Simulation summary

| Compound | Symmetry | Case | Method | V/N [Å3/atom] | experiment |
|---|---|---|---|---|---|
| zinc-blende HgTe | - | under uniaxial strain of -0.5% in the [110] direction | TM | 34.8 | unstrained HgTe (F-43m): volume 33.70 Å³/atom (diffraction) |
| K2YBiS4 | P2/m | under uniaxial strain of +0.75% in the [100] direction | PET-OMAD-S (machine-learned potential) | 25.9 | - |
| TaCo3Al2 | P4/mmm | - | DFT (PBEsol) | 12.0 | - |
| RbNa2H3 | Immm | under uniaxial strain of -0.75% in the [001] direction | DFT (LDA) | 16.6 | - |
| Mg4ScAg | P4/mmm | - | r2SCAN+rVV10 | 21.0 | - |
| LuIr2B2N | I4/mmm | - | r2SCAN-L | 12.3 | - |
| CaHfO3 | Cmcm | - | DFT (LDA) | 11.9 | - |
| TeAsCl | P6_3mc | under uniaxial strain of +2.4% in the [1-100] direction | PET-MAD-S 1.6+D3(BJ) (machine-learned potential) | 27.0 | - |
| gamma-FeSi2 | - | biaxial ε∥ = +1.2%, (001) plane | MS-PBEl | 12.9 | unstrained FeSi2 (P4/mmm): volume 12.47 Å³/atom (diffraction) |
| WVN2 | P-6 | - | DFT (r2SCAN) | 9.4 | - |
| Zn3SSeTe | Imm2 | - | PET-OMat-S (machine-learned potential) | 24.3 | - |
| Hg2Be4S3Se3 | P3m1 | - | SevenNet-0 (machine-learned potential) | 19.9 | - |
| TlCdRhF6 | P312 | - | hybrid DFT (HSE06) | 18.7 | - |
| TiSi | P6_3/mmc | - | hybrid DFT (HSE06) | 14.7 | - |
| ordered WNbTe2.5Se1.5 | Pm | - | rVV10 | 25.5 | - |
| ordered Ta1.5Nb0.5W | P4/mmm | - | SevenNet-0 (machine-learned potential) | 17.4 | - |